Computed values

With r²SCAN, we obtain for LuP2O4Cl [P4/mmm] a volume of 12.7 Å³ per atom.
Calculations on monoclinic SnSiGe2 [C2/m] with r²SCAN yield a volume of 24.8 Å³ per atom.
With MS0, we obtain for cubic Al4N3P [P-43m] (+2.25% biaxial strain parallel to (001)) a volume of 12.9 Å³ per atom.
Calculations on monoclinic Ag2HgSnS3Se [Cm] (+2% strain applied along the [010] axis) with GGA-PBEsol yield a volume of 24.8 Å³ per atom.
With PET-MAD-S 1.6 (machine-learned potential), we obtain for cubic LiMoOsAl [F-43m] (remark: without LO-TO splitting) a highest zone-center phonon frequency of 441 cm⁻¹.
Calculations on cubic NbTiMn4 [F-43m] with GGA-PBEsol yield a bulk modulus of 230 GPa.
Calculations on tetragonal Ta5NbC4 [P4/m] (under an applied pressure of 6 GPa) with HSE yield a volume of 11.7 Å³ per atom.
With DFT-LDA, we obtain for orthorhombic GeNb3C3Sn [Amm2] a volume of 16.1 Å³ per atom.
Calculations on orthorhombic Sr2Ni2InSn5 [Amm2] with r2SCAN+rVV10 yield a volume of 24.1 Å³ per atom.
With r²SCAN, we obtain for MgYGaGe2 [P3m1] a lattice constant a of 4.259 Å, a lattice constant c of 6.909 Å, a density of 5.022 g/cm³ and a mean distance to the nearest neighbour of 2.680 Å.
Calculations on wurtzite CdSe [P63mc] (+1.12% shear strain between [1-100] and [0001]) with GGA-PBEsol yield a lowest optical phonon at the zone centre (negative if imaginary) of 32.98 cm⁻¹, a mean lattice thermal conductivity at 300 K of 7.218 W/(m K), a lattice thermal conductivity along the c axis at 300 K of 7.615 W/(m K) and a mean lattice thermal conductivity at 300 K with a single isotope of each element of 7.402 W/(m K). When unstrained CdSe (P63mc) is measured, the thermal conductivity is 9 W/(m K) (295 K). When unstrained CdSe (hexagonal, point group 6mm, P63mc) is measured, the thermal conductivity is 6.9 W/(m K) (single crystal, along c, 293 K).
Calculations on orthorhombic HfNi5 [Cmmm] (+3% biaxial strain parallel to (100)) with DFT-LDA yield a theoretical band gap of 0.00 eV.